DFT results

Within HSE06, Ba₆H₆O₆W in R3̄ is found to have a calculated Eg^dir of 3.70 eV.

Within HSE06, Ga₄In₂S₉ in Cmc2₁ is found to have a calculated Eg^dir of 2.80 eV.

CuMgN₄PSi in I4̄ was studied in r2SCAN, where its calculated Eg^dir equals 2.87 eV.

NaBaLaWO6 in Pc was studied in HSE06, where its calculated Eg^dir equals 4.92 eV, its crystallographic density Dx equals 6.78 g/cm³ and its formation energy with respect to competing phases equals 2 meV per atom.

HgO₆TeTi in R3 was studied in HSE06, where its calculated Eg^dir equals 3.11 eV.

Measurements on WSeS (alloy, P63/mmc) find an optical gap of 1.77 eV (1 layer, micro-photoluminescence peak). tungsten sulfide selenide in P31c was studied in HSE06, where its calculated Eg^dir equals 1.82 eV.

AlCuMg₂Te₄ in I4̄ was studied in HSE06, where its calculated Eg^dir equals 2.57 eV and its calculated band gap in the presence of spin-orbit coupling equals 2.34 eV.

Within HSE06, Al₂InN₃ in P4₂/mnm is found to have a calculated Eg^dir of 3.45 eV and a calculated band gap in the presence of spin-orbit coupling of 3.38 eV.

O₄Ra₂Sn in I4/mmm was studied in HSE06, where its calculated Eg^dir equals 4.30 eV, its calculated band gap in the presence of spin-orbit coupling equals 3.86 eV, its crystallographic density Dx equals 8.71 g/cm³ and its formation energy with respect to competing phases equals -40 meV per atom.

Within HSE06, CsGa₃Te₄ in Cmmm is found to have a calculated Eg^dir of 1.60 eV.

Within r2SCAN+U, Na₂Ni₇O₁₄ in P1̄ is found to have a calculated Eg^dir of 0.88 eV.

Within r2SCAN+rVV10, Ca₃MgSnTe₅ in R3̄m is found to have a calculated Eg^dir of 0.94 eV.